Lu2Si2O7 in C2/m, -3% biaxial strain in the (100) plane
functional: PET-MAD-S 1.6 (machine-learned potential)
volume per atom: 12.0 A^3/atom
measured: unstrained Lu2Si2O7 (C2/m): volume 12.51 Å³/atom (293 K, diffraction)

GaHfIr in F-43m
functional: LAK
volume per atom: 19.8 A^3/atom

Al3Ga2P2Sb3 in R3m, at 1.5 gigapascals
functional: r2SCAN-L
volume per atom: 24.8 A^3/atom

AgPt2S3 in P-3m1
functional: MACE-MPA-0 (machine-learned potential)
volume per atom: 19.3 A^3/atom

Ca2Ru2Zn in C2/m
functional: GGA-PBEsol
volume per atom: 20.1 A^3/atom

As2Sc3Zr in P-4m2
functional: DFT-LDA
volume per atom: 18.8 A^3/atom

BiNa2O4Y in P2/m
functional: optB86b-vdW
volume per atom: 14.4 A^3/atom

TiSn3S6Te2 in P3m1
functional: HSE06+D3(BJ)
volume per atom: 22.7 A^3/atom